Computed values

* RuGa3 (P42/mnm): DFT-PBEsol a-axis lattice constant 6.445 Å, cell parameter along the c axis 6.670 Å; vs experiment: a = 6.473, c = 6.706 Å (diffraction)